Simulation summary

Task: estimate the PBE result for VBiPb2O6 (P4/mmm) (remark: not the ground state; doubtful: it includes the strain energy of another functional's geometry).
Answer: heat of formation -1.31 eV/atom

Task: estimate the rigid-ion Morse (force field) result for cubic TiCaO3 (pressure: 6 GPa).
Answer: mean atomic volume 11.0 Å³ per atom
Experimentally, TiCaO3 (Pnma) at ambient pressure has a volume of 11.17 Å³/atom (diffraction).

Q: What does PBEsol give for InBNSb (Pmm2)?
A: The heat of formation is -0.02 eV/atom.

Task: estimate the optB88-vdW result for ScBN2 (Cmm2).
Answer: DOS within ~0.2 eV of E_F 0.218 states/eV per atom and mean Fermi velocity ⟨v_F⟩ 3.148 10⁵ m/s

Q: What does PBEsol give for ordered Hg0.2Cd0.8S (R3m)?
A: The D_calc is 5.393 g cm⁻³, the average nearest-neighbor distance is 2.529 angstrom, the lattice parameter a is 4.136 angstrom, the cell length c is 50.53 angstrom and the ⟨d_NN⟩ (Cd site, 4-fold coordination) is 2.528 angstrom.
Measurements on Hg0.2Cd0.8S (phase not stated) find a density of 5.492 g/cm³ (orthorhombic, calculated from X-ray cell).

Task: estimate the LDA result for BC8 Sn.
Answer: DOS within ~0.2 eV of E_F 0.305 states/eV per atom

Q: What does r²SCAN+D3(BJ) give for TaWMo2S8 (Imm2) (+3.6% biaxial strain in the (010) plane, other dimensions held)?
A: The average nearest-neighbor distance is 2.439 angstrom, the shortest Ta–neighbor distance in the first coordination shell is 2.459 angstrom and the maximum first-shell Ta–neighbour separation r_max is 2.482 angstrom.

Task: estimate the HSE06@PBE result for ordered In1.5Al0.5O3 (R3) (under biaxial strain of +1.6% in the (0001) plane, other dimensions fixed).
Answer: calculated lowest direct bandgap 2.903 eV

Q: What does r2SCAN give for WTi (Cmmm) (+2% (001) biaxial strain)?
A: The mean atomic volume is 16.2 Å³ per atom.

Task: estimate the PBEsol result for Pb4C3Ge (P-4m2) (under biaxial strain of +2% in the (001) plane, other dimensions fixed).
Answer: DOS within ~0.2 eV of E_F 0.178 states/eV per atom and average in-plane stress (σ_xx + σ_yy)/2 (tensile > 0) 2.916 GPa

Task: estimate the SevenNet-0 (machine-learned potential) result for TaBiPb2O6 (R-3).
Answer: heat of formation -1.78 eV/atom

Q: What does LAK give for PbBaF4 (P4/nmm)?
A: The average electron effective mass is 0.60 m₀.